DFT results

Calculations on C9Si3Sn4 in P3m1, trigonal ((0001) plane strained biaxially by +0.8%) with r2SCAN+SOC yield a N(E) within ~0.4 eV of EF of 0.147 states/eV per atom. Calculations on N2TaV in P-6, hexagonal ((0001) plane strained biaxially by -1%) with vdW-DF-cx yield a N(E) within ~0.4 eV of EF of 0.241 states/eV per atom. With PW91, we obtain for cubic CTi2 a N(E) within ~0.4 eV of EF of 0.538 states/eV per atom. Calculations on tetragonal Ge3Nb5 with DFT-r2SCAN yield a N(E) within ~0.4 eV of EF of 0.399 states/eV per atom. Calculations on ZrTiN2 in C2/m with DFT (LDA) yield a N(E) within ~0.4 eV of EF of 0.395 states/eV per atom. With DFT-PBE, we obtain for MoN2W in P3m1, trigonal ((0001) plane strained biaxially by -0.75%) a N(E) within ~0.4 eV of EF of 0.403 states/eV per atom and a ⟨σ∥⟩ (tension positive) of -4.791 GPa. Calculations on N6Nb3TaV2 in P3m1, trigonal ((0001) plane strained biaxially by +1.5%) with LDA (VWN) yield a N(E) within ~0.4 eV of EF of 0.205 states/eV per atom. Calculations on CNNb2 in C2/m, monoclinic (uniaxial strain ∥ [100]: +4.5%, transverse dimensions constant) with DFT-r2SCAN yield a N(E) within ~0.4 eV of EF of 0.335 states/eV per atom, an E_strained − E_unstrained of 33.15 meV/atom and a stress along the uniaxial loading direction (positive for tension) of 19.42 GPa. Calculations on HgSe in P3121 (on the lattice of HgS) with DFT-r2SCAN yield a N(E) within ~0.4 eV of EF of 0.342 states/eV per atom. With DFT-PBE, we obtain for P6Ta5 in P6_3/mcm, hexagonal (uniaxially strained by +2% along [11-20]) a N(E) within ~0.4 eV of EF of 0.421 states/eV per atom, an E_strained − E_unstrained of 3.717 meV/atom and a stress along the uniaxial loading direction (positive for tension) of 3.676 GPa. Calculations on MnFeAu2 in Pmmm with DFT-PBEsol yield a N(E) within ~0.4 eV of EF of 0.899 states/eV per atom and a largest on-site spin moment of 3.704 μB. With DFT-PBEsol, we obtain for PtNi5 in Cmmm (spins ferromagnetic) a N(E) within ~0.4 eV of EF of 1.563 states/eV per atom, a spin polarization P close to the Fermi level of -59.38 % and a largest on-site spin moment of 0.683 μB. Calculations on B3Ni4 in C2/c, monoclinic ((100) plane strained biaxially by -2%) with DFT-PBE yield a N(E) within ~0.4 eV of EF of 0.448 states/eV per atom, an E_strained − E_unstrained of 7.820 meV/atom and a ⟨σ∥⟩ (tension positive) of -7.602 GPa. Calculations on B2Mn in P6/mmm, hexagonal ((0001) plane strained biaxially by -1.5%) with DFT-PBEsol yield a N(E) within ~0.4 eV of EF of 0.272 states/eV per atom, a largest on-site spin moment of 2.068 μB, an E_strained − E_unstrained of 6.736 meV/atom and a ⟨σ∥⟩ (tension positive) of -9.478 GPa. Experimentally, unstrained B2Mn (P6/mmm) has an ordered moment of 2.6 μB (powder, for Mn, neutron diffraction). Calculations on NbWO4 in P21/c (at 4 GPa) with DFT-PBE yield a N(E) within ~0.4 eV of EF of 0.919 states/eV per atom. Calculations on NbSe4Te4W3 in Pm, monoclinic (shear strain of +4.5% between the [010] and [100] directions) with DFT (LDA) (remark: doubtful) yield a N(E) within ~0.4 eV of EF of 0.320 states/eV per atom. With DFT-PBEsol, we obtain for hexagonal Nb5Si3 (8 GPa) a N(E) within ~0.4 eV of EF of 0.680 states/eV per atom. With DFT-PBE, we obtain for NbO4V in Pmmm, orthorhombic ((001) plane strained biaxially by +0.5%) a N(E) within ~0.4 eV of EF of 0.526 states/eV per atom, a spin polarization P close to the Fermi level of 68.96 %, a largest on-site spin moment of 1.573 μB, an E_strained − E_unstrained of 0.667 meV/atom and a ⟨σ∥⟩ (tension positive) of 2.346 GPa. Calculations on AgMo3 in R-3m with DFT-r2SCAN yield a N(E) within ~0.4 eV of EF of 1.109 states/eV per atom. With r2SCAN+rVV10, we obtain for SSe3Sn2 in P-3m1, trigonal a N(E) within ~0.4 eV of EF of 0.353 states/eV per atom. Calculations on HfN2V in P4/mmm, tetragonal (ferromagnetic configuration) with DFT-r2SCAN yield a N(E) within ~0.4 eV of EF of 0.394 states/eV per atom, a spin polarization P close to the Fermi level of 49.52 % and a largest on-site spin moment of 1.884 μB. Calculations on WTi3O8 in C222 with DFT-PBEsol (remark: doubtful: the average over energy may be far from the value at the Fermi level itself, and can even change the other way) yield a N(E) within ~0.4 eV of EF of 0.507 states/eV per atom and a spin polarization P close to the Fermi level of 35.46 %. With DFT-PBEsol, we obtain for Fe4Ni7Pt5 in P-4m2, tetragonal a N(E) within ~0.4 eV of EF of 0.901 states/eV per atom, a spin polarization P close to the Fermi level of -51.54 % and a largest on-site spin moment of 3.027 μB. With DFT (LDA), we obtain for Al3B5N8 in P3m1, trigonal a N(E) within ~0.4 eV of EF of 0.178 states/eV per atom.